First-principles data

CO2 (P42/mnm), at 2 GPa | CAM-B3LYP | calculated band gap 11.53 eV
CeSb₅ (C2/m) | BEEF-vdW | calculated band gap 0.00 eV
Y3As2Bi (P-3m1), P-3m1 order with 33% unlike pairs | HSE06 | calculated band gap 0.00 eV
Mg₂SnS₄ (I-42m) | HSE06 | calculated band gap 3.69 eV; vs expt.: Mg2SnS4 (orthorhombic, Pnma): band gap = 2.05 eV (approximate)
HfTaAl (P6₃/mmc), on the lattice of HfZrAl | LDA | calculated band gap 0.00 eV
KNa2Au3AsP (P1) | GW (G0W0@r²SCAN) | calculated band gap 0.24 eV
chalcopyrite AgGaS₂, +3% uniaxial strain along [100] | HSE06 | calculated band gap 2.27 eV; vs expt.: unstrained AgGaS2 (I-42d): band gap = 2.62 eV (298 K)
MgZn4S3Se2 (R3m) | HSE06 | calculated band gap 2.55 eV
TlMnF3 (Pm-3m), +1% uniaxial strain along [001] | LDA+U | calculated band gap 3.04 eV
IrCo3 (Pm-3m), on the lattice of IrPd3 | WC | calculated band gap 0.00 eV
PbCd₄Te₅ (Imm2) | DSH | calculated band gap 2.05 eV
Cu₂CdSiTe₄ (Ama2) | ωB97X | calculated band gap 5.25 eV
Ti6RuTeSe (P-6) | vdW-DF-cx | calculated band gap 0.00 eV
Al8As3Sb5 (R3m), at 8 GPa | HSE06 | calculated band gap 1.01 eV
PbMgSe₂ (Pmc2₁) | LDA | calculated band gap 1.63 eV
Ag2AlGaS2Te2 (C2) | HSE06 | calculated band gap 1.83 eV
KNaBeGeI₆ (R3) | HSE06 | calculated band gap 3.80 eV
C₃₂H₂₂Br₂O₂ (P-1) | vdW-DF-cx | calculated band gap 2.54 eV
chalcopyrite CuAlS₂ | HSE06 | calculated band gap 3.20 eV; vs expt.: band gap = 3.55 eV (as the free exciton's energy, at 10 or 77 K, by photoluminescence, on a single crystal)
C10H4Cl2N2S (P-1), at 1.5 GPa | HSE06+D3 | calculated band gap 2.17 eV
Na4AgI5 (R-3m) | PBEsol | calculated band gap 2.49 eV
La₂NiSnO₆ (P4/mmm), at 3 GPa | r²SCAN | calculated band gap 0.35 eV
Tl2Bi2Se5 (P-3m1) | rev-vdW-DF2 | calculated band gap 0.00 eV
Fe₂WCSn (P4/mmm), on the lattice of Fe2CrCSn | HSE06 | calculated band gap 0.00 eV